| Crystal | Space group | System | Functional | Remark | Result | experiment |
|---|---|---|---|---|---|---|
| HfPtAgCu | I4̄m2, tetragonal | - | r²SCAN | - | room-temperature resistivity 31.3 μΩ cm | - |
| TeS₂ | C2, monoclinic | - | rVV10 | doubtful: it relaxed to a cell whose proportions differ from the given one's by over 8% | lowest optical phonon frequency at Γ (imaginary shown as negative) 133.4 cm-1 | - |
| SrTa₂O₆ | P4/mmm, tetragonal | - | r2SCANh | - | V/N 13.6 A^3/atom | SrTa2O6 (Pnma): volume 13.12 Å³/atom (diffraction) |
| CuAl₃As₂Te₂ | P4̄m2, tetragonal | - | HSE06 | - | calculated lowest direct band-gap energy E_dir 1.618 eV | - |
| Al2Te3 | I41md | - | PBEsol | without LO-TO splitting | highest-frequency Γ mode without LO–TO splitting 389 cm-1 | - |
| LiCdBiF₆ | P3, trigonal | - | SCAN+rVV10 | - | conduction-band effective mass 0.95 mₑ | - |
| L12 MnNi₃ | Pm3̄m, cubic | - | r2SCAN+SOC | - | electronic DOS in a window of about ±0.2 eV centered on the Fermi energy 0.504 states/eV per atom; maximum site-projected spin moment 3.623 μB; maximum absolute local orbital moment 0.032 μB | ordered moment 3.5 μB (for Mn, neutron diffraction) |
| TaNbAu | P4/nmm, tetragonal | at the lattice parameters of TaNbPd | HSE06 | - | calculated VBM–CBM gap 0.00 eV | - |
| VCo3Al2 | P4/mmm | -2.4% uniaxial strain along [001] | r²SCAN | - | lowest optical phonon frequency at Γ (imaginary shown as negative) 151.3 cm-1 | - |
| Ca4SnAs7 | Cm | - | r²SCAN | - | electronic DOS in a window of about ±0.4 eV centered on the Fermi energy 0.211 states/eV per atom; highest Γ-point phonon frequency of the simulation cell 242.1 cm-1 | - |
| GaAl₃N₄ | P4̄3m, cubic | under 10 GPa | PET-OMat-S (machine-learned potential) | - | V/N 10.4 A^3/atom | - |
| Mg2InGa | P4/mmm | - | HSE06 | - | calculated VBM–CBM gap 0.00 eV | - |